Simulation summary

formula; space group; case; functional; result; experiment
FeAs2; Pnnm; -1.5% uniaxial strain along [100]; DFT (PBEsol); calculated E_g (direct) 0.457 eV; -
LiMgPdSn; F-43m; -; PET-OMAD-S (machine-learned potential); formation enthalpy -0.6 eV atom⁻¹; -
rock-salt scandium antimonide; Fm-3m; -; DFT (PBEsol); B_0 72 GPa; bulk modulus 58 GPa (powder, synchrotron X-ray diffraction under pressure)
ordered Mg0.5Hg0.5O; P-4m2; -; DFT (PBEsol); formation enthalpy -1.4 eV atom⁻¹; -